{"formula": "scheelite-type barium tungsten oxide", "sg": "No. 88", "xc": "revPBE+D3", "remark": "of the electrons alone, at long wavelengths", "index of refraction": 1.84, "birefringence": 0.000583, "observed": "refractive index = 1.84"}